| formula | symmetry | theory | result | expt. |
|---|---|---|---|---|
| K2LiScBr6 | P4/mbm | r2SCAN meta-GGA | threshold energy for strong absorption (10 per micrometer) 3.312 eV; reflectance (589 nm) 10.93 %; 589 nm refractive index 1.988; imaginary part of the refractive index at 589 nm 0.000; 193 nm refractive index 2.061; imaginary part of the refractive index at 193 nm 0.388 | - |
| C18H12N4 | P-1 | r²SCAN+D3(BJ) | atomic volume 10.5 Å³/atom | volume = 11.19 Å³/atom (295 K, diffraction) |